DFT results

Ga$_2$InN$_2$As (space group Imm2, #44), +0.75% biaxial strain in the (001) plane / MS-PBEl / density of states within about 0.2 eV of the Fermi level: 0.132 states/eV per atom / energy relative to the unstrained cell: 0.872 meV/atom / mean in-plane stress, positive in tension: 0.896 GPa
MnCu$_2$Ba$_2$O$_2$Se$_2$ (space group I4/mmm, #139) / SCAN+rVV10 / density of states within about 0.2 eV of the Fermi level: 0.097 states/eV per atom / spin polarisation near the Fermi level: -37.19 % / largest spin moment on one atom: 4.411 μB
V$_3$HfCN$_3$ (space group Amm2, #38), on the lattice of HfNb3CN3 / TM / density of states within about 0.2 eV of the Fermi level: 0.408 states/eV per atom
Sn$_2$Si$_3$C$_3$ (space group Pm, #6), +1% biaxial strain in the (100) plane, other dimensions held / HSE06 / density of states within about 0.2 eV of the Fermi level: 0.158 states/eV per atom / energy relative to the unstrained cell: 2.315 meV/atom / mean in-plane stress, positive in tension: 2.414 GPa
GaLaY$_2$N (space group P4/mmm, #123) / PBEsol / density of states within about 0.2 eV of the Fermi level: 0.406 states/eV per atom / shear modulus (Hill average): 57.00 GPa / Young's modulus (Hill average): 140.1 GPa / elastic constant C11: 178.6 GPa / elastic constant C12: 51.58 GPa / elastic constant C13: 33.18 GPa
Sc3C2 (space group R-3m), on the lattice of Sc3N2 / r2SCAN / density of states within about 0.2 eV of the Fermi level: 0.413 states/eV per atom
ScCu4Zn (space group F-43m) / PBEsol / density of states within about 0.2 eV of the Fermi level: 0.511 states/eV per atom / shear modulus (Hill average): 57.95 GPa / Young's modulus (Hill average): 151.9 GPa / elastic constant C11: 192.3 GPa / elastic constant C12: 104.0 GPa / elastic constant C44: 69.48 GPa
ZrNi2Si2 (space group I4/mmm) / LDA / density of states within about 0.2 eV of the Fermi level: 0.575 states/eV per atom
Ga$_2$SrH$_2$ (space group P-3m1, #164) / revTPSS / density of states within about 0.2 eV of the Fermi level: 0.049 states/eV per atom
A15 PtTi$_3$, +1.5% shear strain between [001] and [110] / HSE06 / density of states within about 0.2 eV of the Fermi level: 0.879 states/eV per atom / energy relative to the unstrained cell: 0.550 meV/atom / shear stress: 0.670 GPa
Al$_3$CoTa$_2$ (space group R-3m, #166) / LDA / density of states within about 0.2 eV of the Fermi level: 0.771 states/eV per atom
Ag$_2$Pt$_5$Pd (space group Immm, #71), +1.6% uniaxial strain along [001] / r2SCAN / density of states within about 0.2 eV of the Fermi level: 0.858 states/eV per atom / energy relative to the unstrained cell: 1.807 meV/atom / uniaxial stress, positive in tension: 2.300 GPa
Al$_2$Y (space group P6/mmm, #191), +2% biaxial strain in the (0001) plane / MS-B86bl / density of states within about 0.2 eV of the Fermi level: 0.409 states/eV per atom / mean Fermi velocity: 5.782 10⁵ m/s / mean in-plane stress, positive in tension: 2.617 GPa
Pt$_2$MgBaSi (space group I-4m2, #119) / r2SCAN / density of states within about 0.2 eV of the Fermi level: 0.530 states/eV per atom / Drude plasma energy (mean over directions): 4.675 eV / Drude plasma energy (in the basal plane): 5.211 eV / Drude plasma energy (along c): 3.357 eV / resistivity times mean free path, ρλ (mean over directions): 13.36 10⁻¹⁶ Ω m² / resistivity times mean free path, ρλ (in the basal plane): 10.71 10⁻¹⁶ Ω m²
C15 LaPt2 (space group Fd-3m) / vdW-DF3-opt1 / density of states within about 0.2 eV of the Fermi level: 0.395 states/eV per atom
Zn$_2$CuAl (space group P6$_3$/mmc, #194) / HLE17 / density of states within about 0.2 eV of the Fermi level: 0.304 states/eV per atom
GaCdZn$_2$Sr (space group I4mm, #107) / r²SCAN+SOC / density of states within about 0.2 eV of the Fermi level: 0.412 states/eV per atom
GaInYSc (space group P4mm, #99) / rSCAN / density of states within about 0.2 eV of the Fermi level: 0.506 states/eV per atom / mean Fermi velocity: 4.170 10⁵ m/s
AlFeMn$_2$ (space group P4/mmm, #123) / HISS (remark: doubtful: it relaxed to a cell whose proportions differ from the given one's by over 8%) / density of states within about 0.2 eV of the Fermi level: 0.247 states/eV per atom / spin polarisation near the Fermi level: -5.87 % / largest spin moment on one atom: 4.256 μB
Al$_6$Zr$_2$Sc (space group P6/mmm, #191), on the lattice of ScZr2Ga6 / LAK / density of states within about 0.2 eV of the Fermi level: 0.365 states/eV per atom
AgIrCu$_2$ (space group Pmmm, #47), on the lattice of Ru2IrAg / WC / density of states within about 0.2 eV of the Fermi level: 0.885 states/eV per atom / mean Fermi velocity: 3.528 10⁵ m/s
Al$_3$TaW$_2$ (space group Cmmm, #65) / HSE06 / density of states within about 0.2 eV of the Fermi level: 0.427 states/eV per atom / shear modulus (Hill average): 84.71 GPa / Young's modulus (Hill average): 222.0 GPa / Poisson's ratio (Hill average): 0.310 / longitudinal speed of sound in a polycrystal: 5.252 km/s / transverse speed of sound in a polycrystal: 2.753 km/s
In2AgSn2 (space group P-3m1) / SOGGA / density of states within about 0.2 eV of the Fermi level: 0.389 states/eV per atom
PbHgCu$_2$Se$_4$ (space group I-42m, #121) / LDA / density of states within about 0.2 eV of the Fermi level: 0.213 states/eV per atom
ordered TiSi$_{0.5}$Ge$_{0.5}$ (space group Cmmm, #65) / LDA (VWN) / density of states within about 0.2 eV of the Fermi level: 0.635 states/eV per atom
NbMo$_3$ (space group Cmcm, #63) / HSE06 / density of states within about 0.2 eV of the Fermi level: 0.470 states/eV per atom
ZrTiCuIn (space group P4mm) / rSCAN / density of states within about 0.2 eV of the Fermi level: 0.781 states/eV per atom
Rb$_{2}$MoCl$_{4}$Br$_{2}$ (space group I4/mmm) / PBEsol / density of states within about 0.2 eV of the Fermi level: 0.611 states/eV per atom / spin polarisation near the Fermi level: 100 % / largest spin moment on one atom: 1.427 μB
ordered SnSi$_{1.5}$Ge$_{0.5}$C$_2$ (space group P3m1, #156), +1% uniaxial strain along [11-20] / LDA / density of states within about 0.2 eV of the Fermi level: 0.102 states/eV per atom
Au$_3$B$_2$ (space group R-3c, #167) / M11-L / density of states within about 0.2 eV of the Fermi level: 0.266 states/eV per atom
Ta$_2$Se (space group P4/nmm, #129), -2.4% uniaxial strain along [110] / rVV10 / density of states within about 0.2 eV of the Fermi level: 0.713 states/eV per atom / energy relative to the unstrained cell: 8.536 meV/atom / uniaxial stress, positive in tension: -5.751 GPa
L12 Mn$_3$Ge / HSE06 / density of states within about 0.2 eV of the Fermi level: 0.576 states/eV per atom / spin polarisation near the Fermi level: -53.82 % / largest spin moment on one atom: 4.334 μB [measured: ordered moment 0.87 μB (powder, for Mn, saturation magnetisation per Mn)]